Calculated properties

compound & space group & case & functional & remark & result & experiment \\
\hline
LaAlRu & Imma & neutral Ru vacancy, under +2.25% of biaxial strain in the (001) plane (on the ordered crystal's own axes), 24-atom cell & revPBE & - & density of states within about 0.4 eV of the Fermi level 0.689 states/eV per atom & - \\
SrNi2Ge2(101) slab & I4/mmm & 7.7 Å film & PET-OMat-S (machine-learned potential) & - & surface energy 0.90 J/m² & - \\
ScIn2GaO6 & R3 & Mo_In (site 2 of 2), 1 in 8 & DFT (PBE) & doubtful & largest spin moment on one atom 2.271 μB & - \\
WSSe & R3m & two-dimensional crystal, 3 layers & PBE+rVV10L & - & hole mass (harmonic mean over directions) 0.900 m_e & - \\
fcc Ca(110) slab & Fm-3m & 5.8 Å film & DFT (PBEsol) & - & surface energy 0.59 J/m² & - \\
YSc2InN4 & I-4m2 & - & DFT (PBEsol) & - & lattice constant a 4.628 Å; lattice constant c 9.241 Å & - \\
rock-salt AgCl & Fm-3m & Va_Ag^{0}, 32-atom cell, Ag-rich & MACE-MPA-0+D3(BJ) (machine-learned potential) & - & formation energy 0.20 eV & - \\
alpha-WP2(100) slab & - & 7.4 Å film & DFT (PBEsol) & - & work function 4.75 eV & - \\
Janus SnSSe & P3m1 & sheet, 3 layers & HSE06@PBE & - & calculated band gap 1.27 eV & SnSSe (alloy, P-3m1): band gap 1.59 eV (nanostructure, diffuse reflectance) \\
W4Se5S3 & Cm & Bi substituting for S (site 1 of 3), 1 in 6 & DFT (PBE) & doubtful: it includes the strain energy of another functional's geometry & substitution energy 2.90 eV & - \\
BaCdAsF(100) slab & P4/nmm & 8.8 Å film & rSCAN & - & calculated smallest direct gap 1.208 eV & - \\
GeSi4 & Cm & neutral Ge vacancy (site 2 of 2), 30-atom cell & DFT (PBE) & - & mean outward shift of the defect site's first shell of neighbours -0.346 Å; largest shift of a host atom 0.523 Å & - \\
CdZnS2 & P3m1 & N_S (next to 3 Cd and 1 Zn), 12.5% N & DFT (PBE) & - & lattice constant a 3.933 Å; lattice constant c 6.507 Å; mean distance from the doped site to its 4 nearest neighbours 2.145 Å; change in volume per atom -5.667 % & - \\
α-Sr2CrO4(001) slab & I4/mmm & 6.3 Å film & r2SCAN meta-GGA & - & net magnetic moment 0.29 μB per atom & - \\
Ba2SrTi3O9 & Cmmm & - & PBEsol+U & - & volume 12.5 Å³ per atom & - \\
CdGa2O4 & R3m & - & WC & - & mean electron effective mass 0.20 electron masses & - \\
Mn2CoPd(110) slab & P4/mmm & 4.1 Å film & DFT (PBEsol) & - & surface energy 2.13 J/m² & - \\
TaWMo(010) slab & Fmm2 & 11.3 Å film & DFT (PBE) & - & calculated band gap 0.00 eV & - \\
TiGaCl6 & R3 & sheet, 2 layers & DFT-LDA & - & net magnetic moment 0.12 μB per atom & - \\
NaLi3S2 & Fd-3m & O_i^{0}, 24-atom cell, from the pure elements & r2SCAN meta-GGA & - & formation energy 0.60 eV & - \\
Ga2Al3Sb5(100) slab & C2 & 14.6 Å film & r2SCAN+rVV10 & doubtful: it includes the strain energy of another functional's geometry & surface energy 1.08 J/m² & - \\
hcp Sr & P63/mmc & (10-10) surface, 14.5 Å film & DFT (PBEsol) & - & density of states within about 0.2 eV of the Fermi level 1.466 states/eV per atom & - \\
VMoN2 & P-3m1 & - & DFT (PBEsol) & - & density of states within about 0.4 eV of the Fermi level 0.446 states/eV per atom & - \\
Sn4Ge3Si5 & Cm & - & PBE0 & doubtful & calculated gap between filled and empty levels 1.342 eV & - \\